Calculated properties

Task: estimate the PBEsol result for Sr2Rh4NiSb3 (P-4m2).
Answer: cell parameter a 4.346 Å, c-axis length 10.73 Å, mass density 8.283 g cm⁻³ and average nearest-neighbor distance 2.721 Å

Task: estimate the r2SCAN result for Al3GeN (Pm-3m) (at 12 GPa).
Answer: cell parameter a 3.972 Å, mass density 4.442 g cm⁻³, average nearest-neighbor distance 2.150 Å and mean distance d_avg of the 2 nearest atoms from the Al site 1.986 Å

As measured, C7H7ClO4 (P-1) has a = 3.729, b = 8.243, c = 13.056 Å (single crystal, 120 K, single-crystal diffraction, on the paper's own axes).
Task: estimate the r2SCAN+D3(BJ) result for C7H7ClO4 (P-1) (at p = 2 GPa).
Answer: cell parameter a 3.476 Å, unit-cell edge length b 7.916 Å, mass density 1.859 g cm⁻³, average nearest-neighbor distance 1.148 Å, minimum first-shell distance around H 0.974 Å and maximum first-shell bond length around hydrogen 1.082 Å

Task: estimate the r2SCAN result for Rh3Zn2Sb (P-3m1) (-0.8% uniaxial strain along [11-20]).
Answer: cell parameter a 4.375 Å, c-axis length 5.327 Å, mass density 10.66 g cm⁻³, average nearest-neighbor distance 2.594 Å, minimum first-shell distance around Sb 2.648 Å and maximum first-shell bond length around antimony 2.663 Å

Q: What does r2SCAN give for PtPdNi2SiGe3 (Pm)?
A: The cell parameter a is 5.512 Å, the unit-cell edge length b is 3.511 Å, the c-axis length is 5.984 Å, the mass density is 9.533 g cm⁻³, the average nearest-neighbor distance is 2.371 Å and the angle β between the conventional lattice vectors a and c is 90.38 °.

Task: estimate the r2SCAN result for Nb4W2RuCu (R-3m).
Answer: cell parameter a 4.505 Å, c-axis length 22.13 Å, mass density 11.58 g cm⁻³ and average nearest-neighbor distance 2.751 Å

Task: estimate the PBEsol result for Ti7In4 (R-3m) (+0.5% [0001] uniaxial strain).
Answer: cell parameter a 5.637 Å, c-axis length 22.36 Å, mass density 6.432 g cm⁻³, average nearest-neighbor distance 2.784 Å, minimum first-shell distance around Ti 2.684 Å and maximum first-shell bond length around titanium 3.039 Å

Q: What does r2SCAN give for Cr3Pd (Pm-3n)?
A: The cell parameter a is 4.611 Å, the mass density is 8.888 g cm⁻³ and the average nearest-neighbor distance is 2.374 Å.

Q: What does PBEsol give for Ni2Cu4Al (R3m) (-1.6% isotropic strain within the (0001) plane)?
A: The cell parameter a is 2.520 Å, the c-axis length is 42.79 Å, the mass density is 8.440 g cm⁻³, the average nearest-neighbor distance is 2.482 Å, the minimum first-shell distance around Al is 2.433 Å and the maximum first-shell bond length around aluminum is 2.569 Å.

Task: estimate the PBEsol result for YFeGe2 (Cmcm).
Answer: cell parameter a 4.108 Å, unit-cell edge length b 16.40 Å, c-axis length 4.139 Å, mass density 6.908 g cm⁻³ and average nearest-neighbor distance 2.473 Å

Q: What does HSE06 give for LuScC3N6 (R3)?
A: The cell parameter a is 6.134 Å, the c-axis length is 14.70 Å, the mass density is 3.535 g cm⁻³ and the average nearest-neighbor distance is 1.404 Å.

Q: What does r2SCAN give for Nb4W2Mo3 (P-3m1) (+1% isotropic strain within the (0001) plane)?
A: The cell parameter a is 4.588 Å, the c-axis length is 8.293 Å, the mass density is 11.28 g cm⁻³, the average nearest-neighbor distance is 2.725 Å, the minimum first-shell distance around W is 2.675 Å and the maximum first-shell bond length around tungsten is 2.821 Å.